Computed values

According to DFT-PBEsol, Li substituting for Mg in Mg2ZnO3 (I4/mmm) (under +1.6% of biaxial strain in the (001) plane, 25% Li) has a cell length a of 3.044 Å, a lattice parameter c of 12.29 Å, an average of the 6 shortest interatomic distances from the doping site of 2.141 Å and a lattice volume change on a per-atom basis of -1.883 %.
According to DFT-r2SCAN, the (010) surface of ordered Zr<sub>0.5</sub>Ti<sub>0.5</sub>Si (Pmn2<sub>1</sub>) (20.3 Å film) has a surface energy per unit area of 2.54 J/m².
At the HSE06@PBE level, the (001) surface of Na<sub>2</sub>SO<sub>4</sub> (V) (15.6 Å film) shows a computed band gap E<sub>g</sub> of 6.49 eV.
According to optB88-vdW, substitutional P on the S site (site 3 of 4) in ordered W<sub>0.25</sub>Mo<sub>0.75</sub>STe (Pm) (25% P) (remark: doubtful: the average over energy may be far from the value at the Fermi level itself, and can even change the other way) has a density of states N(E) averaged over approximately E<sub>F</sub> ± 0.4 eV of 0.405 states/eV per atom.
According to HSE06@PBE, the (100) surface of SnCd<sub>2</sub>F<sub>6</sub> (I4/mmm) (7.9 Å film) has a computed min. direct gap of 3.272 eV.
According to PET-OMAD-S (machine-learned potential), the (11-20) surface of SrMgCuSb<sub>2</sub> (P3m1) (6.7 Å film) has a surface energy per unit area of 0.46 J/m².
At the DFT-PBE level, the (110) surface of zinc-blende SiGe (F-43m) (21.8 Å film, hydrogen-capped) shows an electron affinity χ of 3.64 eV.
According to DFT-r2SCAN, hcp Gd has a net spin moment of 7.92 μ_B/atom. Measurements on Gd (P63/mmc) find a saturation moment per atom of 7.5 μB.
At the vdW-DF-C09 level, the (111) surface of awaruite (Ni<sub>3</sub>Fe) (6.0 Å film) shows a density of states N(E) averaged over approximately E<sub>F</sub> ± 0.2 eV of 0.989 states/eV per atom and a maximum local spin moment of 2.876 Bohr magnetons.
At the vdW-DF-cx level, a 2D slab of 3R-WS<sub>2</sub> (R3m) (2 layers) (remark: doubtful) shows a VBM depth below vacuum of 5.32 eV. In experiments on WS2 (R3m), the ionisation energy is 5.74 eV (film, 1 layer).
At the DFT-PBEsol level, the (100) surface of YPtGa<sub>3</sub> (I-4m2) (6.1 Å film) shows a surface energy per unit area of 1.30 J/m².
At the DFT-PBEsol level, neutral Ga on the Al site (site 3 of 3) in InGa<sub>2</sub>Al<sub>3</sub>N<sub>6</sub> (P3m1) (36-atom cell) shows a mean radial shift ⟨Δr⟩ of the defect's first neighbours (negative if inward) of 0.047 Å and a largest displacement of a host atom of 0.051 Å.